Task: estimate the HSE06 result for Ba$_{2}$PbTiO$_{6}$ (Fm$\bar{3}$m, #225).
Answer: calculated minimum vertical band gap 2.649 eV

Task: estimate the PET-MAD-S 1.6 (machine-learned potential) result for hexagonal tungsten disilicide (P6$_{2}$22, #180) (-1% biaxial strain in the (11-20) plane) (remark: without LO-TO splitting).
Answer: top zone-centre optical mode 446 1/cm
Experimentally, WSi2 (I4/mmm) has a highest zone-centre phonon of 450 cm⁻¹ (film, Raman scattering).

Task: estimate the PET-MAD-S 1.6 (machine-learned potential) result for ScGeGaTe$_{4}$ (I$\bar{4}$m2, #119).
Answer: mean atomic volume 28 Å³ per atom

Task: estimate the r²SCAN result for Ni$_{6}$Sn$_{2}$BiSb (Pmm2, #25).
Answer: formation energy from the elements 0.0 eV/atom

Q: What does PBE give for L10 iron palladium (at 2.5 GPa)?
A: The D(E) averaged from about 0.2 eV below to about 0.2 eV above E$_{F}$ is 0.678 states/eV per atom, the ⟨v$_{F}$⟩ is 4.520 10⁵ m/s, the spin polarization ratio near the Fermi energy is -58.99 % and the maximum local spin moment is 3.016 μ_B.
In experiments on FePd (P4/mmm) at ambient pressure, the ordered moment is 3.01 μB (for Fe, extrapolated from room temperature to 0 K, by neutron diffraction).

Task: estimate the PBE result for Ta$_{3}$NiGa$_{2}$B (Fd$\bar{3}$m, #227).
Answer: lattice constant a 11.72 Å

Task: estimate the PBEsol result for zinc-blende SiGe (F$\bar{4}$3m, #216) (-0.75% biaxial strain in the (001) plane).
Answer: mean atomic volume 21 Å³ per atom

Q: What does rev-vdW-DF2 give for GaAl2As3 (Imm2)?
A: The CBM effective mass is 0.09 m₀.

Task: estimate the PBE+U result for CdNiO$_{2}$ (R$\bar{3}$m, #166) (-1.2% biaxial strain in the (0001) plane).
Answer: magnetization M 0.0 μB per atom

Q: What does PBEsol give for CdS (P3m1) (-1.5% biaxial strain in the (0001) plane)?
A: The harmonic mean of the directional hole effective masses is 0.296 m₀, the E$_{strain}$ is 3.935 meV per atom and the mean biaxial stress (tension positive) is -1.518 GPa.
As measured, unstrained CdS (phase not stated) has a hole mass of 0.8 m_e (weighted average).

Task: estimate the PET-OMat-S (machine-learned potential) result for Fe$_{2}$Co$_{5}$ (I4/mmm, #139) (-1.5% biaxial strain in the (001) plane).
Answer: mean atomic volume 11 Å³ per atom

Q: What does HSE06 give for cubic PTO (Pm$\bar{3}$m, #221) (at 7.5 GPa)?
A: The calculated minimum vertical band gap is 2.724 eV.